Simulation summary

Calculations on a neutral missing Te atom (next to 3 Mo) in MoSnTe4 in P-6m2 (periodic cell with 24 atoms) with r2SCAN+rVV10 yield an average nearest-neighbor outward relaxation at the defect site of -0.046 Å and a largest host-atom relaxation distance of 0.090 Å.
With r2SCAN+rVV10, we obtain for neutral Sc on the Mg site in NiPdScMg in F-43m (periodic cell with 32 atoms) a density of states N(E) averaged over approximately EF ± 0.4 eV of 0.592 states/eV per atom.
With HSE, we obtain for GaAlInBP4 in Pm a volume of 19.3 Å³/atom.
With r²SCAN, we obtain for the (010) surface of Sc4SbBi3 in P2/c (8.3 Å film) a mean nearest-neighbour (NN) spacing of 2.915 Å, a geometric slab thickness excluding atomic radii of 6.826 Å and a minimum distance between any two atoms of 2.823 Å.
Calculations on a neutral F interstitial in PdRb2F5 in P4/mmm (periodic cell with 32 atoms) with rev-vdW-DF2 (remark: doubtful: the average over energy may be far from the value at the Fermi level itself, and can even change the other way) yield a density of states N(E) averaged over approximately EF ± 0.4 eV of 0.229 states/eV per atom.
With GGA-PBEsol, we obtain for Au5Ag3Ca2P4 in Pm (remark: doubtful: the cell and its end members may not have kept one structure) an excess enthalpy over a mechanical mixture of P42/mnm CaAg4P2 and P42/mnm CaAu4P2 of -17.09 meV/atom.
Calculations on BiPdAs in P213 with GGA-PBEsol yield a volume of 21.3 Å³/atom.
With optB86b-vdW, we obtain for a neutral Tl interstitial in BiTlNaCs in R3m (periodic cell with 32 atoms) (remark: doubtful) a total spin moment ms of the cell of 0.268 μ_B and a largest single-site spin moment (m_max) of 0.016 μ_B.
Calculations on the (100) face of Ru2YGeSi in I4mm (6.2 Å thin film) with r2SCAN+rVV10 yield a calculated band gap of 0.00 eV.
In experiments on CsO4I (Pnma), the volume is 21.20 Å³/atom (diffraction). With GGA-PBEsol, we obtain for CsO4I in I41/amd a volume of 21.8 Å³/atom.
With r2SCAN+rVV10+SOC, we obtain for a sheet of InSbTe3 in Pnma (1-layer slab) an ionisation energy of 5.01 eV.
With r²SCAN, we obtain for Bi replacing Te in InHg2AgTe4 in I-42m (site fraction 1/16) a unit cell dimension a of 6.552 Å, a c lattice constant of 13.02 Å, an average of the 4 shortest interatomic distances from the doping site of 2.853 Å and a volumetric strain based on volume per atom of 0.161 %.
With GGA-PBEsol, we obtain for a neutral missing Pt atom (site 2 of 5) in Au3Pt12V in P4/mmm (vs. pure elements, 32 atoms/cell) an E_form of 0.91 eV.
With WC, we obtain for a neutral Au vacancy (next to 1 Au, 4 Ca, 3 In and 3 Pd) in Ca2PdAu3In2 in P3m1 (32-atom cell, from the pure elements) (remark: doubtful: it includes the strain energy of another functional's geometry) an E_form of 1.32 eV.
With r2SCAN+D3(BJ), we obtain for the (11-20) face of PdTi2N in R-3m (7.3 Å thin film) a density of states N(E) averaged over approximately EF ± 0.2 eV of 0.679 states/eV per atom.
Calculations on a neutral missing La atom in GaPdLaN in P4/nmm (vs. pure elements, 32 atoms/cell) with HSE (remark: doubtful: it includes the strain energy of another functional's geometry) yield an E_form of 4.27 eV.
With r2SCAN+SOC, we obtain for a neutral missing Zr atom in Zn4ZrY in F-43m (periodic cell with 24 atoms) a density of states N(E) averaged over approximately EF ± 0.4 eV of 0.757 states/eV per atom.
With GGA-PBEsol, we obtain for the (100) face of YGe3 in Cmcm (6.0 Å thin film) a work function of 4.26 eV.
Calculations on the (110) surface of Ag2SnTiS4 in Pmn21 (10.5 Å film) with MVS yield an ionisation energy of 5.83 eV.
Calculations on Cr replacing vanadium (6-fold site) in V2Mo2STe7 in P3m1 (site fraction 1/6) with rVV10 yield a unit cell dimension a of 3.569 Å, a c lattice constant of 27.61 Å, an average of the 6 shortest interatomic distances from the doping site of 2.704 Å and a volumetric strain based on volume per atom of -0.442 %.
Calculations on the (100) face of ZnPt2ScSr in I-4m2 (10.4 Å thin film) with HSE yield a work function of 3.45 eV.
Calculations on GaPO2S2 in P1 with r2SCAN+rVV10 yield a calculated largest Eg near the Fermi energy of 3.500 eV and a calculated energy gap between occupied and unoccupied states of 3.500 eV.
With MACE-MPA-0 (machine-learned potential), we obtain for Ti8Si2C3N3 in P-3m1 an enthalpy of formation of -1.19 eV per atom.
Calculations on Sn4MnSe5 in I4 with PBEsol+DMFT yield a largest screened d-shell local moment in the paramagnetic phase of 4.813 μ_B and a max. d-shell μ_inst of 4.833 μ_B.
With GGA-PBEsol, we obtain for a neutral Se vacancy (site 1 of 5) in a sheet of Hf2TaSSe5 (27-atom cell) a work function of 4.89 eV.
Calculations on Sc3GeS2 in Immm with TASK yield a density of states N(E) averaged over approximately EF ± 0.2 eV of 0.274 states/eV per atom.
With GGA-PBEsol, we obtain for Au3LaGe in Cm a density of states N(E) averaged over approximately EF ± 0.2 eV of 0.436 states/eV per atom.
With HSE, we obtain for Y6Rh5Pd in Cmmm a calculated band gap of 0.00 eV.
Calculations on Sc2SbTe in P4/mmm with GGA-PBEsol yield an enthalpy of formation of -1.11 eV per atom.
Calculations on the (010) face of HgRbF2Br in P21/m (7.3 Å thin film) with HSE12s yield an E_vac − E_CBM of 3.19 eV.
Calculations on the (001) face of NbBa2O4 in I4/mmm (13.2 Å thin film) with GGA-PBEsol yield a work function of 1.93 eV.
Calculations on In replacing Al in Al3PtLa2 in R-3m (site fraction 1/12) with HSE yield a density of states N(E) averaged over approximately EF ± 0.4 eV of 0.475 states/eV per atom.